Simulation summary

| Formula | Case | Method | Remark | Result | experimental value |
|---|---|---|---|---|---|
| fluorite-type SrF2 | - | GGA-PBE | without LO-TO splitting | highest-frequency Γ mode without LO–TO splitting 274 1/cm | highest zone-centre phonon = 383 cm⁻¹ (fluorite, 300 K) |
| rutile GeO2 | -2.4% (001) biaxial strain | GGA-PBEsol | - | ε⊥ (normal to the (001) plane) 1.667 % | - |
| AlB2-type VB2 | - | GGA-PBEsol | - | e-ph resistivity at 300 K (I ∥ ab) 8.422 micro-ohm cm; c-axis resistivity due to electron-phonon scattering at 300 K 6.324 micro-ohm cm; electron-phonon coupling parameter 0.307; electron mean free path at 300 K 9.895 nm | resistivity = 41 μΩ cm (295 K), resistivity = 23 μΩ cm (AlB2 type) |
| ceria (CeO2) | -0.75% (001) biaxial strain | SevenNet-l3i5 (machine-learned potential) | - | V/N 13 Å3/atom | unstrained CeO2 (Fm-3m): volume = 13.19 Å³/atom (295 K, diffraction) |